{"formula": "AuScGa2", "sg": "Fm-3m", "xc": "GGA-PBE", "mass density [g/cm³]": 8.825, "mean NN distance [Å]": 2.856, "unit cell dimension a [Å]": 6.596, "average Ga-site bond length (8 nearest neighbors) [Å]": 2.856}
{"formula": "GeBi2SeTe3", "sg": "Imm2", "xc": "GGA-PBE", "V/N [Å3/atom]": 34}
{"formula": "LuTaS2Se2", "case": "sheet, +1% biaxial strain in its plane", "xc": "RPBE", "remark": "doubtful", "E_vac − E_CBM [eV]": 5.6}
{"formula": "rock-salt VC", "sg": "Fm-3m", "xc": "vdW-DF-cx", "compression modulus [GPa]": 323}
{"formula": "alpha-GeTe", "sg": "R3m", "xc": "DFT-LDA", "theoretical minimum direct energy gap [eV]": 0.425}
{"formula": "NbW3C2N2", "sg": "Pmm2", "case": "(001) in-plane biaxial strain of -2%", "xc": "GGA-PBEsol", "V/N [Å3/atom]": 10}
{"formula": "CaTiO2F2", "sg": "R3m", "xc": "GGA-PBEsol", "conduction-band effective mass [mₑ]": 4.03}
{"formula": "ScBiAl2O6", "sg": "R3", "case": "(0001) in-plane biaxial strain of +2%", "xc": "GGA-PBE", "theoretical bandgap energy [eV]": 2.9}
{"formula": "LaAlSe3", "sg": "I-4m2", "xc": "GGA-PBE", "remark": "doubtful: the gap is so narrow that the bands may be inverted", "conduction-band effective mass [mₑ]": 0.42}
{"formula": "Nb2C", "sg": "Pnma", "case": "-1.6% uniaxial strain along [010]", "xc": "GGA-PBE", "density of states N(E) averaged over approximately EF ± 0.4 eV [states/eV per atom]": 0.410}
{"formula": "Sr2ZrSnO6", "sg": "P4/mmm", "xc": "SevenNet-0 (machine-learned potential)", "enthalpy of formation [eV atom⁻¹]": -2.7}
{"formula": "W (tungsten)", "xc": "DFT-LDA", "V/N [Å3/atom]": 16, "expt.": "volume = 15.85 Å³/atom (298 K, diffraction)"}
{"formula": "GaN (gallium(III) nitride)", "case": "(0001) in-plane biaxial strain of +1.5%", "xc": "vdW-DF2", "strain energy [meV atom⁻¹]": 5.561, "average in-plane normal stress (+ tensile, − compressive) [GPa]": 4.638}
{"formula": "wurtzite CdTe", "sg": "P63mc", "case": "started as Cmc21", "xc": "bond-order (force field)", "V/N [Å3/atom]": 34, "expt.": "CdTe (F-43m): volume = 34.01 Å³/atom (diffraction)"}
{"formula": "Al3PAsSb", "sg": "P3m1", "xc": "GGA-PBE", "theoretical minimum direct energy gap [eV]": 0.624}
{"formula": "YInSc2Al2N6", "sg": "C2", "xc": "rSCAN", "theoretical bandgap energy [eV]": 1.9}
{"formula": "AlB3N3As", "sg": "P3m1", "xc": "GFN1-xTB (tight binding)", "remark": "without LO-TO splitting", "highest Γ-point phonon frequency [cm-1]": 905}
{"formula": "Pb2SnTiO6", "sg": "Fm-3m", "case": "(001) in-plane biaxial strain of -1.5%", "xc": "r²SCAN+SOC", "conduction-band effective mass [mₑ]": 0.30}
{"formula": "La2ScAlO6", "sg": "R-3", "case": "-1.6% biaxial strain in the (0001) plane", "xc": "GGA-PBEsol", "remark": "without LO-TO splitting", "highest Γ-point phonon frequency [cm-1]": 749}
{"formula": "ordered MoSe0.25Te1.75", "sg": "Pm", "case": "uniaxial [100] strain of +1%, laterally clamped", "xc": "optB88-vdW", "theoretical bandgap energy [eV]": 0.0}
{"formula": "antifluorite Na2S", "sg": "Fm-3m", "xc": "PBE0@PBE", "theoretical bandgap energy [eV]": 4.1}
{"formula": "ordered FeSn0.5Si0.5", "sg": "P-6m2", "xc": "GGA-PBE", "net magnetization [μB per atom]": 0.6}
{"formula": "CrSe (chromium(II) selenide)", "sg": "Fm-3m", "case": "external pressure of 3 GPa", "xc": "SevenNet-0 (machine-learned potential)", "V/N [Å3/atom]": 19, "expt.": "CrSe (P63/mmc) at ambient pressure: volume = 17.97 Å³/atom (diffraction)"}
{"formula": "Pd3Fe", "sg": "R-3m", "xc": "WC", "density of states N(E) averaged over approximately EF ± 0.2 eV [states/eV per atom]": 0.968, "mean Fermi speed [10⁵ m/s]": 3.696, "spin polarization P close to the Fermi level [%]": -24.29, "largest single-site spin moment (m_max) [μB]": 2.976, "expt.": "Pd3Fe (ordered AuCu3 type, Pm-3m): ordered moment = 2.73 μB (for Fe)"}